{"compound": "HfCo6Ge6", "space_group": "P6/mmm, hexagonal", "system": "-2% [11-20] uniaxial strain", "method": "PBEsol", "average volume per atom [Å³ per atom]": 12.6}
{"compound": "ordered GeS0.75Se1.25", "space_group": "C2, monoclinic", "system": "-1% biaxial strain parallel to (001)", "method": "LDA", "average volume per atom [Å³ per atom]": 23.8}
{"compound": "InTe", "space_group": "P63/mmc", "method": "PBE+D3", "average volume per atom [Å³ per atom]": 30.7, "measured": "InTe (Fm-3m): volume = 29.22 Å³/atom (diffraction)"}
{"compound": "TaVMoO8", "space_group": "Cm, monoclinic", "system": "-2.25% biaxial strain parallel to (010)", "method": "PBEsol", "average volume per atom [Å³ per atom]": 12.8}
{"compound": "AgCu2Sn", "space_group": "Pmn21, orthorhombic", "system": "-0.5% biaxial strain parallel to (001)", "method": "PBEsol", "average volume per atom [Å³ per atom]": 15.3}
{"compound": "chalcopyrite zinc germanium arsenide", "method": "PBE+D3(BJ)", "theoretical bandgap energy [eV]": 0.18, "measured": "band gap = 1.15 eV (chalcopyrite, at Γ)"}
{"compound": "RbKAl2Cl8", "space_group": "Cmmm, orthorhombic", "method": "PBEsol", "average volume per atom [Å³ per atom]": 25.9}
{"compound": "WS2", "system": "sheet, +1.5% uniaxial strain along a shortest lattice vector", "method": "LDA", "vacuum work function [eV]": 5.89}
{"compound": "Mg2PtO4", "space_group": "Imma", "system": "-1.5% uniaxial strain along [001]", "method": "LDA", "unit-cell edge length a [Å]": 5.903, "lattice parameter b [Å]": 6.130, "c-axis lattice parameter [Å]": 8.292, "density [g/cm^3]": 6.812, "⟨dNN⟩ [Å]": 1.981, "distance from oxygen to the closest atom in its first coordination shell [Å]": 1.929}
{"compound": "ordered Ta0.75Nb0.25P", "space_group": "P3m1, trigonal", "method": "PBE", "average volume per atom [Å³ per atom]": 19.5}
{"compound": "PbCl2 (lead(II) chloride)", "system": "free-standing 2D crystal, uniaxially strained by +1% along a shortest lattice vector", "method": "RPBE", "ionization potential [eV]": 7.36}
{"compound": "MnFe3Ni4", "space_group": "I4/mmm", "method": "PET-OMat-S (machine-learned potential)", "formation energy [eV/atom]": -0.04}
{"compound": "RuNi", "space_group": "P4/mmm, tetragonal", "method": "PBE", "average volume per atom [Å³ per atom]": 12.4}
{"compound": "PdCd3", "space_group": "Pm-3m, cubic", "system": "-3% [001] uniaxial strain", "method": "PBEsol", "density of states within about 0.2 eV of the Fermi energy [states/eV per atom]": 0.302, "avg. Fermi velocity vF [10⁵ m/s]": 11.73, "elastic strain energy [meV/atom]": 1.731, "tension-positive uniaxial stress [GPa]": -1.198}
{"compound": "YNbO4 (yttrium niobate)", "space_group": "P-4m2, tetragonal", "system": "at 3 GPa", "method": "PBEsol", "average volume per atom [Å³ per atom]": 11.1, "measured": "YNbO4 (C2/c) at ambient pressure: volume = 12.22 Å³/atom (diffraction)"}
{"compound": "HfS3", "space_group": "P21/m", "method": "LDA", "hole conductivity effective mass (directional harmonic mean) [m_e]": 0.615}
{"compound": "rutile stannic oxide", "system": "-3% biaxial strain parallel to (001)", "method": "PET-OMat-S (machine-learned potential)", "remark": "without LO-TO splitting", "maximum zone-center phonon frequency (no LO-TO splitting) [cm^-1]": 753, "measured": "unstrained SnO2 (rutile, P42/mnm): highest zone-centre phonon = 782 cm⁻¹ (single crystal, B2g)"}
{"compound": "GaAl5As6", "space_group": "Pmm2, orthorhombic", "method": "PBE+D4", "electron effective mass m* [m_e]": 0.10}
{"compound": "hcp La", "space_group": "P63/mmc", "system": "+0.8% biaxial strain in the (0001) plane", "method": "r2SCAN", "density of states within about 0.2 eV of the Fermi energy [states/eV per atom]": 1.918, "elastic strain energy [meV/atom]": 0.840, "⟨σ∥⟩ (tension positive) [GPa]": 0.416}
{"compound": "KBiHf2O6", "space_group": "Pmm2, orthorhombic", "method": "PBEsol", "remark": "doubtful", "electron effective mass m* [m_e]": 1.29}
{"compound": "VW2", "space_group": "Fmmm, orthorhombic", "method": "r2SCAN", "density of states within about 0.2 eV of the Fermi energy [states/eV per atom]": 0.537, "avg. Fermi velocity vF [10⁵ m/s]": 6.292}
{"compound": "delafossite YCuO2", "space_group": "R-3m, rhombohedral", "system": "+1% [0001] uniaxial strain", "method": "PBE", "elastic strain energy [meV/atom]": 1.002, "tension-positive uniaxial stress [GPa]": 2.037}
{"compound": "PdTe2 (palladium ditelluride)", "space_group": "P-3m1, trigonal", "system": "at 1 GPa", "method": "PBEsol", "remark": "doubtful", "avg. Fermi velocity vF [10⁵ m/s]": 6.337, "relative enthalpy ΔH (vs. pyrite-type phase) [meV/atom]": -40.45}
{"compound": "HfSSe", "space_group": "P3m1", "system": "-4.5% uniaxial strain along [0001]", "method": "MACE-MPA-0+D3(BJ) (machine-learned potential)", "lowest zone-centre optic mode frequency (negative when imaginary) [cm^-1]": 131.6}
{"compound": "Na2Pb2Cl3I3", "space_group": "P-4m2, tetragonal", "system": "at 1 GPa", "method": "PBEsol+D3(BJ)", "electron effective mass m* [m_e]": 0.40}
{"compound": "InAl3AsBi3", "space_group": "Cm, monoclinic", "system": "(001) biaxial strain, ε∥ = +2.4%, ε⊥ = 0", "method": "PBEsol", "elastic strain energy [meV/atom]": 10.95, "⟨σ∥⟩ (tension positive) [GPa]": 2.257}
{"compound": "Cd6Se5Te", "space_group": "R3, rhombohedral", "system": "+3% [0001] uniaxial strain", "method": "PBEsol", "mean transverse strain ε_trans [%]": -0.919}
{"compound": "TaWS2Se2", "space_group": "P3m1", "system": "+2.4% uniaxial strain along [1-100]", "method": "PBE+D3(BJ)", "remark": "doubtful: the average over energy may be far from the value at the Fermi level itself, and can even change the other way", "density of states within about 0.4 eV of the Fermi energy [states/eV per atom]": 0.349}
{"compound": "NbSi2C3", "space_group": "P3m1, trigonal", "method": "PET-MAD-S 1.6 (machine-learned potential)", "C44 [GPa]": 76.51, "isotropic Poisson ratio (VRH)": 0.267, "longitudinal sound velocity vl (polycrystalline) [km/s]": 8.956, "transverse acoustic velocity vT in polycrystalline form [km/s]": 5.049, "θD^el [K]": 738.9}
{"compound": "Y2PF3", "space_group": "Cmmm", "system": "at 4 GPa", "method": "r2SCAN", "electron effective mass m* [m_e]": 0.87}
{"compound": "Sn4SSe2Te", "space_group": "Pm, monoclinic", "method": "LDA", "hole conductivity effective mass (directional harmonic mean) [m_e]": 0.932}
{"compound": "CoNi21InSi6", "space_group": "F-43m", "method": "PBE", "unit-cell edge length a [Å]": 11.13}